{"compound": "tetragonal Al2 Ba1 O6 Sn1", "space_group": "P4/mmm", "method": "DFT-r2SCAN", "mean atomic volume [Å3/atom]": 10.7}
{"compound": "tetragonal As1 In3 Sb2", "space_group": "I-4m2", "method": "DFT-PBE", "mean atomic volume [Å3/atom]": 34.6}
{"compound": "TiNbO4", "space_group": "I-4m2", "method": "DFT-PBEsol", "mean atomic volume [Å3/atom]": 12.1}
{"compound": "orthorhombic Si2 Ti1 Zr1", "space_group": "Pmmm", "system": "at 6 GPa", "method": "DFT-PBE", "mean atomic volume [Å3/atom]": 15.6}
{"compound": "tetragonal Mo2 W1", "space_group": "I4/mmm", "method": "PET-OMat-S (machine-learned potential)", "mean atomic volume [Å3/atom]": 15.9}
{"compound": "orthorhombic Mo3 Nb1", "space_group": "Cmmm", "method": "DFT-PBEsol", "mean atomic volume [Å3/atom]": 15.8}
{"compound": "MgZnO2", "space_group": "R-3m", "method": "vdW-DF-cx", "mean atomic volume [Å3/atom]": 9.7}
{"compound": "orthorhombic As1 Bi1 P2 Sn5 Zn1", "space_group": "Amm2", "method": "DFT-PBEsol", "mean atomic volume [Å3/atom]": 25.9}
{"compound": "Co2GaAl", "space_group": "P4/mmm", "system": "+0.8% biaxial strain in the (100) plane", "method": "DFT-PBE", "mean atomic volume [Å3/atom]": 11.9}
{"compound": "hexagonal BN", "system": "-1.5% biaxial strain in the (0001) plane", "method": "DFT (LDA)", "mean atomic volume [Å3/atom]": 8.5, "measured": "unstrained BN (P63/mmc): volume 9.04 Å³/atom (diffraction)"}
{"compound": "NiFe", "space_group": "Fmmm", "system": "-1% uniaxial strain along [100]", "method": "EAM (force field)", "mean atomic volume [Å3/atom]": 11.2, "measured": "unstrained NiFe (P4/mmm): volume 11.49 Å³/atom (diffraction)"}
{"compound": "orthorhombic Hf3 Ni2 Si3", "space_group": "Cmcm", "system": "+1.5% biaxial strain in the (001) plane", "method": "DFT-r2SCAN", "mean atomic volume [Å3/atom]": 15.4, "measured": "unstrained Hf3 Ni2 Si3 (Cmcm): volume 15.35 Å³/atom (diffraction)"}
{"compound": "orthorhombic Ba2 O6 Sn1 Ti1", "space_group": "Pmm2", "system": "-1.5% biaxial strain in the (001) plane", "method": "rigid-ion Morse (force field)", "remark": "doubtful", "mean atomic volume [Å3/atom]": 13.2}
{"compound": "hexagonal Ru", "space_group": "P63/mmc", "method": "MACE-MPA-0 (machine-learned potential)", "mean atomic volume [Å3/atom]": 14.0}
{"compound": "chalcopyrite CuGaS2", "space_group": "I-42d", "system": "+1.2% biaxial strain in the (100) plane", "method": "DFT-r2SCAN", "mean atomic volume [Å3/atom]": 18.8, "measured": "unstrained CuGaS2 (I-42d): volume 18.75 Å³/atom (diffraction)"}
{"compound": "tetragonal Al1 Ir1 Ru1 Ti1", "space_group": "P4mm", "system": "+1.2% biaxial strain in the (110) plane", "method": "DFT-r2SCAN", "mean atomic volume [Å3/atom]": 14.3}